Computed values

crystal	space group	measured	functional	energy of formation [eV per atom]
La$_3$Au$_4$Zn$_4$	#71	-	r²SCAN	-0.7
Ti$_5$Ga$_{11}$	#99	-	r²SCAN	-0.4
Cu5O4(PO4)2	P-1	-	r²SCAN	-1.2
Y2PtSe	R3m	-	r²SCAN+rVV10	-1.6
AlN	P42/mnm	AlN (P63mc): formation enthalpy -318 kJ/mol, or -1.65 eV/atom (298 K, Kubaschewski thermochemical tables)	r²SCAN	-1.6
BaLaNpO$_6$	#163	-	r²SCAN	-3.1
SrCuAs	#109	-	r²SCAN	-0.9
TiIr3Ga2	Cmmm	-	r²SCAN	-0.7
Cs$_2$InBi$_2$	#12	-	r²SCAN+rVV10	-0.5
tribarium diarsenide	#122	-	r²SCAN+rVV10	-1.4
NaBeVO$_4$	#82	-	r²SCAN	-2.6
CaPd$_4$Al$_3$	#166	-	r²SCAN	-0.8
BaGaSb$_3$	#9	-	r²SCAN+rVV10	-0.5
Nb2MnPd	P4/mmm	-	r²SCAN	-0.1
Ag$_2$ZnSnTe$_4$	#121	-	r²SCAN+rVV10	-0.2
AuIn$_2$Te	#166	-	r²SCAN+rVV10	-0.3